Calculated properties

Within r²SCAN+D3(BJ)-ATM, the (001) surface of TiNiSi-type YPdAl (15.3 Å film) is found to have a theoretical band gap of 0.00 eV.
Within HSE, the (010) surface of BaLaCuS3 (P21/m) (6.1 Å film) is found to have a theoretical band gap of 1.95 eV.
BaCa$_{2}$Mg (P4/mmm, tetragonal) was studied in HSE, where its theoretical band gap equals 0.00 eV.
ThPbI$_{6}$ (P$\bar{3}$1c, trigonal) was studied in HSE, where its theoretical band gap equals 3.03 eV.
The (010) surface of Zn$_{3}$Se$_{2}$Te (Cc, monoclinic) (12.3 Å film) was studied in HSE, where its theoretical band gap equals 2.56 eV.
Within HISS, the (110) surface of MgWRh2 (P4/mmm) (8.1 Å film) is found to have a theoretical band gap of 0.00 eV.
Within HISS, Mg$_{2}$ZrRh (I4/mmm, tetragonal) is found to have a theoretical band gap of 0.00 eV.
B1 YN was studied in HSE, where its theoretical band gap equals 1.09 eV. Experimentally, it has a band gap of 1.5 eV.
The (0001) surface of Ca2RuZn6 (P-3m1) (5.8 Å film) was studied in r²SCAN+SOC, where its theoretical band gap equals 0.00 eV.
The (100) surface of CaRuRhC$_{2}$ (I$\bar{4}$m2, tetragonal) (11.1 Å film) was studied in rev-vdW-DF2, where its theoretical band gap equals 0.00 eV.
SrAg$_{2}$Al$_{2}$ (P4/nmm, tetragonal) was studied in HISS, where its theoretical band gap equals 0.00 eV.
Cu$_{8}$Sn (I4/mmm, tetragonal) was studied in r²SCAN, where its theoretical band gap equals 0.00 eV.
The (010) surface of HfTi2GeO8 (Immm) (9.7 Å film) was studied in HISS, where its theoretical band gap equals 3.84 eV.
The (100) surface of HfTaC$_{2}$ (P4/nmm, tetragonal) (9.6 Å film) was studied in DFT-LDA, where its theoretical band gap equals 0.00 eV.
Within HISS+SOC, a (010) thin film of TaWMo$_{2}$ (about 9 Å thick (on the ordered crystal's own axes), with Ti for the outermost Mo) is found to have a theoretical band gap of 0.00 eV.
Within EV93, a (110) thin film of Rh$_{8}$Pt (about 11 Å thick ({100} on the underlying cubic axes), with Ir for the outermost Rh) is found to have a theoretical band gap of 0.00 eV.
Fe$_{5}$AlSi$_{4}$ (P4/mmm, tetragonal) was studied in HSE12s, where its theoretical band gap equals 0.00 eV.
Within HSE, the (110) surface of NbW2Ge2Si4 (I4mm) (9.2 Å film) is found to have a theoretical band gap of 0.00 eV.
Nb$_{2}$CN (P$\bar{6}$m2, hexagonal) was studied in r²SCAN, where its theoretical band gap equals 0.00 eV.
A (001) thin film of Y$_{2}$PtSi (about 7 Å thick (on the ordered crystal's own axes), with Sc for the outermost Y) was studied in HSEsol+SOC, where its theoretical band gap equals 0.00 eV.
Within HSE, CsZnInP$_{2}$ (C2/m, monoclinic) is found to have a theoretical band gap of 1.59 eV.
Within r²SCAN+SOC, the (001) surface of Ba$_{3}$Cu$_{2}$Si$_{4}$ (C2/m, monoclinic) (8.7 Å film) is found to have a theoretical band gap of 0.00 eV.
Within SOGGA, the (10$\bar{1}$0) surface of Hf$_{6}$GaP$_{2}$ (P$\bar{6}$2m, hexagonal) (6.2 Å film) is found to have a theoretical band gap of 0.00 eV.
Within HSE, a (10$\bar{1}$0) thin film of La$_{2}$PdAl$_{6}$ (about 10 Å thick (on the ordered crystal's own axes), with Ga for the outermost Al) is found to have a theoretical band gap of 0.00 eV.
Within HSE, the (100) surface of ordered CdS$_{0.4}$Se$_{0.6}$ (C2, monoclinic) (4.7 Å film) is found to have a theoretical band gap of 2.38 eV.
Within HSE06+D3, a sheet of Bi2Te3 (R3m) (1 layer) is found to have a theoretical band gap of 1.32 eV. Experiment gives Bi2Te3 (R-3m) a band gap of 0.1 eV (film, 2 layers, Scanning tunnelling spectroscopy).
A 2D slab of CdCl$_{2}$ (R$\bar{3}$m, rhombohedral) (5 layers) was studied in HSE06@PBE, where its theoretical band gap equals 4.91 eV. In the lab, bulk CdCl2 (R-3m) shows a band gap of 6.4 eV (single crystal, near-normal-incidence reflectance).
Within BEEF-vdW, the (100) surface of BaMgAsH (P4/nmm, tetragonal) (11.0 Å film) is found to have a theoretical band gap of 1.29 eV.
Within HSE, Ga3Al2N3SbAs (Cm) is found to have a theoretical band gap of 0.00 eV.
The (11$\bar{2}$0) surface of NiAl$_{6}$ (R$\bar{3}$, rhombohedral) (11.0 Å film) was studied in HSE, where its theoretical band gap equals 0.00 eV.
Ru$_{2}$PtNiAl$_{4}$ (Pmm2, orthorhombic) was studied in GGA-PBEsol, where its theoretical band gap equals 0.00 eV.
Within HSE, CaZrV$_{2}$O$_{8}$ (I$\bar{4}$m2, tetragonal) is found to have a theoretical band gap of 4.07 eV.